When S2Se2SnV (space group No. 156) is calculated with GGA-PBE (remark: doubtful: it includes the strain energy of another functional's geometry), the energy of formation is -0.45 eV per atom.
We ran PET-OMAD-S (machine-learned potential) on orthorhombic SiS2 (space group Ibam) (remark: doubtful: it includes the strain energy of another functional's geometry) and found that its energy of formation is -0.67 eV per atom. Measurements on it find a formation enthalpy of -250 kJ/mol (298 K, thermochemical tables).
We ran PET-OMat-S (machine-learned potential) on Sn3N4 (tritin tetranitride) (space group No. 159) and found that its energy of formation is 0.25 eV per atom.
We ran DFT-LDA on CdHgSeTe (space group R3m) and found that its energy of formation is -0.31 eV per atom.
When C3GeSi4 (space group No. 186) is calculated with rev-vdW-DF2, the energy of formation is 0.03 eV per atom.
We ran r2SCAN meta-GGA on Cd2PbSeTe2 (space group No. 44) and found that its energy of formation is -0.50 eV per atom.
When CoMn (space group No. 187) is calculated with GGA-PBEsol, the energy of formation is -0.03 eV per atom.
We ran PET-OMat-S (machine-learned potential) on PtRuS4 (space group No. 65) and found that its energy of formation is -0.13 eV per atom.
When As3Ga2In2P (space group No. 6) is calculated with MACE-MPA-0+D3(BJ) (machine-learned potential), the energy of formation is -0.24 eV per atom.
When MoP3SbW (space group No. 8) is calculated with BLYP, the energy of formation is -0.07 eV per atom.
We ran SCAN on HfTiSiGe (space group Pmm2) (remark: doubtful: it includes the strain energy of another functional's geometry) and found that its energy of formation is -0.48 eV per atom.
We ran r2SCAN meta-GGA on Al2CoRh (space group No. 123) (remark: doubtful: it includes the strain energy of another functional's geometry) and found that its energy of formation is -0.87 eV per atom.
When C2CrMn (space group No. 38) is calculated with r2SCAN meta-GGA (remark: doubtful: it includes the strain energy of another functional's geometry), the energy of formation is 0.55 eV per atom.
When Be3SSe3Zn (space group No. 160) is calculated with revTPSS (remark: doubtful: it includes the strain energy of another functional's geometry), the energy of formation is -0.80 eV per atom.
We ran PET-OMAD-S (machine-learned potential) on AsBaCd2P (space group No. 99) and found that its energy of formation is -0.49 eV per atom.
We ran GGA-PBEsol on C3HfTaV (space group No. 164) (P-3m1-type order, 17% pairs of dissimilar atoms) (remark: doubtful: it includes the strain energy of another functional's geometry) and found that its energy of formation is -0.69 eV per atom.
We ran GGA-PBEsol on Cd3MgSe7Zn3 (space group No. 160) and found that its energy of formation is -0.68 eV per atom.
When ZrSi5C4Ge2 (space group Pmm2) is calculated with GGA-PBE, the energy of formation is 0.17 eV per atom.
We ran PW91 on Al3GaTe4 (space group No. 121) (remark: doubtful: it includes the strain energy of another functional's geometry) and found that its energy of formation is -0.12 eV per atom.
We ran MACE-MPA-0 (machine-learned potential) on Co3Pd (space group No. 12) and found that its energy of formation is 0.08 eV per atom.
When TiSi (titanium monosilicide) (space group No. 65) is calculated with PET-OMAD-S (machine-learned potential), the energy of formation is -0.62 eV per atom. As measured, TiSi (orthorhombic, Pnma) has a formation enthalpy of -39.2 kcal/mol.
We ran PBEsol+D3 on Ga4SSe3 (space group No. 156) and found that its energy of formation is -0.64 eV per atom.
When Mn3S2Se (space group No. 119) (moments aligned ferromagnetically) is calculated with LAK (remark: doubtful: it includes the strain energy of another functional's geometry), the energy of formation is -1.11 eV per atom.
We ran vdW-DF-cx on Al2C4Ti3W3 (space group No. 156) and found that its energy of formation is -0.59 eV per atom.
When CdO6PbSc2 (space group No. 187) is calculated with r2SCAN meta-GGA (remark: doubtful: it includes the strain energy of another functional's geometry), the energy of formation is -2.20 eV per atom.
We ran GGA-PBEsol on Ti7V (space group No. 187) and found that its energy of formation is 0.06 eV per atom.
When Co2NiSi6 (space group No. 71) is calculated with GGA-PBE, the energy of formation is -0.46 eV per atom.
When GaInTe2 (space group No. 123) is calculated with MACE-MPA-0 (machine-learned potential), the energy of formation is -0.28 eV per atom.
When N2TaV (space group No. 25) is calculated with GGA-PBE, the energy of formation is -1.12 eV per atom.
We ran PET-OMAD-S (machine-learned potential) on CdHgZnTe3 (space group Imm2) and found that its energy of formation is -0.30 eV per atom.
We ran GGA-PBE on GeSiCSn (space group P3m1) and found that its energy of formation is 0.39 eV per atom.
When CdGd6Si2Te14 (space group No. 143) is calculated with PBE+U, the energy of formation is -1.19 eV per atom.